How well do first-principles methods describe K2Cu(C2H3O2N3)2·4H2O (P21/c)?

Volume. Experiment gives 10.15 Å³/atom (diffraction). Calculations give 9.94 Å³/atom with r2SCAN and 9.5 Å³/atom with r2SCAN+rVV10.